According to PBE, SnCSi6 (R3m, rhombohedral) (+0.5% (0001) biaxial strain) has a volume of 19.2 Å³ per atom.
According to LDA, YLaO3 (P-3m1, trigonal) has a volume of 14.2 Å³ per atom.
According to PET-OMat-S (machine-learned potential), MoWN2 (P-3m1, trigonal) (-1% (0001) biaxial strain) has a volume of 10.0 Å³ per atom.
At the PET-MAD-S 1.6 (machine-learned potential) level, gamma-Ca2SiO4 (-1.2% (010) biaxial strain) shows a volume of 13.5 Å³ per atom. In the lab, unstrained Ca2SiO4 (Pnma) shows a volume of 13.81 Å³/atom (diffraction).
At the PBE level, CuAl2 (C2/m, monoclinic) (+0.5% (001) biaxial strain) shows a volume of 14.7 Å³ per atom. Measurements on unstrained CuAl2 (I4/mcm) find a volume of 14.96 Å³/atom (diffraction).
According to PBE, Sn3RbCs2I9 (P-3m1, trigonal) has a volume of 49.4 Å³ per atom.
At the PBEsol level, TiBaO3 (Amm2, orthorhombic) (+2.4% (001) biaxial strain) shows a volume of 13.3 Å³ per atom. When unstrained TiBaO3 (Amm2) is measured, the volume is 12.87 Å³/atom (diffraction).
At the r2SCAN+rVV10 level, body-centered cubic Ni shows a volume of 10.5 Å³ per atom. As measured, Ni (Fm-3m) has a volume of 10.94 Å³/atom (293 K, diffraction).
At the SevenNet-0 (machine-learned potential) level, MgZn2O3 (Imm2) shows a volume of 12.4 Å³ per atom.
At the r2SCAN level, Mo7WN8 (P-6m2, hexagonal) (uniaxial strain ∥ [0001]: +1%) shows a volume of 10.1 Å³ per atom.
At the BLYP level, Cu6SnSb (Pmm2) (remark: doubtful: it relaxed to a cell whose proportions differ from the given one's by over 8%) shows a volume of 16.1 Å³ per atom.
According to LDA, SnSrO2 (P4mm, tetragonal) has a volume of 15.9 Å³ per atom.
According to PBEsol, CoFeTe2 (Imm2, orthorhombic) has a volume of 17.1 Å³ per atom.
According to PBEsol, Ag2Na2SeTe (P4mm, tetragonal) has a volume of 23.0 Å³ per atom.
According to PET-OMat-S (machine-learned potential), Pb2ScKO6 (Amm2, orthorhombic) has a volume of 16.0 Å³ per atom.
At the PBE level, Hg2Zn2S3Se (Pmm2, orthorhombic) shows a volume of 24.2 Å³ per atom.